Calculated properties

GGA-PBEsol run on Ta1 Ti5 (space group P-62m, no. 189), +1.2% uniaxial deformation along [0001] finished: cell volume per atom = 16.9 Å3/atom
HSE run on Ga6 O12 S1 Sr4 (space group I-43m, no. 217), in the unit cell of Sr4Al6O12S finished: theoretical E_gap = 4.19 eV
HSE run on Ni2 Si1 (space group Fm-3m, no. 225), in the unit cell of Pd2Si finished: theoretical E_gap = 0.00 eV; vs experiment: unstrained Ni2 Si1 (Pnma): band gap 0 eV (metallic, no gap)
PET-OMAD-S (machine-learned potential) run on Mg1 P1 Rb1 (space group P4/nmm, no. 129) finished: Hill-averaged shear modulus G_H = 18.53 GPa, Young's modulus E in the Hill approximation = 45.33 GPa, C11 = 67.13 GPa, C12 = 9.87 GPa, C13 = 15.56 GPa, C33 = 36.50 GPa
GGA-PBEsol run on CoSn2 (space group I4/mcm), -1.5% uniaxial strain along [001] finished: cell volume per atom = 17.6 Å3/atom; vs experiment: unstrained CoSn2 (I4/mcm): volume 18.42 Å³/atom (diffraction)
PET-MAD-S 1.6 (machine-learned potential) run on As3 B1 In4 Sb2 (space group Cm, no. 8) finished: formation enthalpy = -0.13 eV/atom
GGA-PBEsol run on RuZrNbN2 (space group R3m), -2% uniaxial strain along [0001] finished: D(E) averaged from about 0.2 eV below to about 0.2 eV above E_F = 0.599 states/eV per atom, strain energy E_s = 5.495 meV/atom, uniaxial tensile stress (negative in compression) = -6.955 GPa
r²SCAN run on Au2 La1 Sb1 Zn1 (space group P4/nmm, no. 129) finished: ρ = 10.55 g/cm^3, average nearest-neighbor distance = 2.807 Å, a = 4.521 Å, lattice constant c = 11.09 Å, mean bond length between the Sb site and its 5 nearest neighbours = 2.774 Å